When Cu2 O11 Sr4 Ti2 in I4/mmm is calculated with r2SCAN, the maximum magnetic moment on an individual atom is 0.55 μB, the magnetic polarization J is 0.00 T, the magnitude of the spin polarization at the Fermi level is 0.0 % and the lowest energy among non-FM spin configurations, referenced to FM is -1 meV per magnetic atom. We ran PBEsol on Cd1 Li2 P2 Sr1 in Pmc21 and found that its E_form is -0.74 eV per atom. We ran r²SCANh on Ba1 O6 Sr1 Tc1 Ti1 in F-43m and found that its magnetization M is 0.00 μB per atom. When U2Co3Al in P63/mmc is calculated with PBE, the maximum magnetic moment on an individual atom is 0.19 μB, the magnetic polarization J is 0.05 T, the magnitude of the spin polarization at the Fermi level is 11 % and the lowest energy among non-FM spin configurations, referenced to FM is 0.0 meV per magnetic atom. When Ac1 I2 O1 in C2/m is calculated with r²SCAN+rVV10, the E_form is -2.30 eV per atom. When Al2 Se4 Zn1 in I-42m is calculated with HSE06, the calculated min. direct gap is 3.07 eV and the D_calc is 4.27 g cm⁻³. In the lab, Al2 Se4 Zn1 (I-4) shows a band gap of 3.5 eV (single crystal, 298 K). In the lab, Al2 Se4 Zn1 (chalcopyrite type, I-4) shows a density of 4.37 g/cm³. When Na3NiO3 in Cmc21 is calculated with r2SCAN, the mean atomic volume is 13.0 Å^3/atom. When Bi1 Li3 O3 in P-3 is calculated with HSE06, the calculated min. direct gap is 4.64 eV, the D_calc is 4.14 g cm⁻³ and the energy above the lowest-energy combination of other phases is 46 meV/atom. We ran HSE06 on Cs2 In1 Nb1 Se4 in I-42m and found that its calculated min. direct gap is 2.07 eV. When Co1 F6 Hf1 in P312 is calculated with r²SCAN+U (remark: the magnetic order is undecided), the maximum magnetic moment on an individual atom is 2.66 μB, the magnetic polarization J is 0.00 T and the lowest energy among non-FM spin configurations, referenced to FM is 0.0 meV per magnetic atom. When B2 Be2 Co1 in Immm is calculated with r2SCAN, the mean atomic volume is 7.4 Å^3/atom. When CaOsSi in P4/nmm is calculated with r2SCAN, the calculated Eg is 0.00 eV. When Eu1 P4 Ru4 Sr1 in P4/mmm is calculated with r2SCAN, the D_calc is 7.10 g cm⁻³, the energy above the lowest-energy combination of other phases is 2 meV/atom, the cohesive energy Ec is 5.33 eV per atom and the density of states at the Fermi level is 0.34 per eV per atom. When Cs2 I6 V1 in I4/mmm is calculated with r²SCAN+rVV10, the mean atomic volume is 40.5 Å^3/atom. When C1 Ir1 V3 in Pm-3m is calculated with r2SCAN, the mean atomic volume is 12.2 Å^3/atom. We ran r²SCAN+rVV10 on Cl5 K3 Rb1 in C2/m and found that its mean atomic volume is 35.1 Å^3/atom. When Al4 La3 in Immm is calculated with r2SCAN, the mean atomic volume is 28.2 Å^3/atom. When Au2 Bi2 U1 in P63/mmc is calculated with r2SCAN, the magnetization M is 0.00 μB per atom. When Ba3 O12 Th3 Y2 in P-3m1 is calculated with r2SCAN, the E_form is -3.64 eV per atom. We ran r2SCAN on LaNi4CuH6 in P3m1 and found that its D_calc is 7.04 g cm⁻³, its energy above the lowest-energy combination of other phases is 119 meV/atom, its cohesive energy Ec is 3.60 eV per atom and its density of states at the Fermi level is 0.22 per eV per atom. When N4 Ta2 Th1 in Cmcm is calculated with r2SCAN, the magnetization M is 0.00 μB per atom. When the (10-12) surface of HgAs2O6 in P-31m (against: water) is calculated with band alignment (HSE06, as a correction to r²SCAN), the energy difference EC − E(H⁺/H₂) at pH 7 (HSE06, vacuum scale) is -1.73 eV, the E(O₂/H₂O) − EV (HSE06, pH 7) is 3.22 eV and the lower of the HSE06 driving forces for hydrogen and oxygen evolution at pH 7 is -1.73 eV. We ran PBE on LiMgPdSn-type FeCoRuSi and found that its maximum magnetic moment on an individual atom is 2.88 μB, its magnetic polarization J is 1.13 T, its magnitude of the spin polarization at the Fermi level is 26 % and its lowest energy among non-FM spin configurations, referenced to FM is 48 meV per magnetic atom. Measurements on it find a saturation moment per atom of 1.2 μB (5 K, isothermal magnetisation). We ran HSE06 on Mg1 Te4 Zn3 in P-4m2 and found that its calculated Eg is 2.45 eV. When Mg1 Te4 Zn3 (alloy, F-43m) is measured, the band gap is 2.4 eV (UV-vis-NIR transmittance). When As1 Mg1 Na3 S1 in P21/m is calculated with r²SCAN+rVV10, the magnetization M is 0.00 μB per atom. When VFeB in Cmcm is calculated with r2SCAN, the mean atomic volume is 9.9 Å^3/atom. When BiSeCl in Pnma is calculated with r²SCAN+rVV10, the E_form is -0.81 eV per atom. When Br6 Cl14 Cs10 Cu9 in Immm is calculated with r2SCAN, the E_form is -1.42 eV per atom. When H1 Na1 Se1 in Cc is calculated with r2SCAN, the D_calc is 2.29 g cm⁻³ and the cohesive energy Ec is 2.68 eV per atom. When Sb1 Se2 Tl1 in P-1 is calculated with r2SCAN, the mean atomic volume is 29.8 Å^3/atom. When Sb1 Se2 Tl1 (Cmmm) is measured, the volume is 28.21 Å³/atom (diffraction). We ran r2SCAN on Co7 N2 Pd1 in P4/mmm and found that its magnetization M is 1.23 μB per atom. We ran r²SCAN+rVV10 on Mg5 Po3 Te2 in Cmc21 and found that its E_form is -0.85 eV per atom.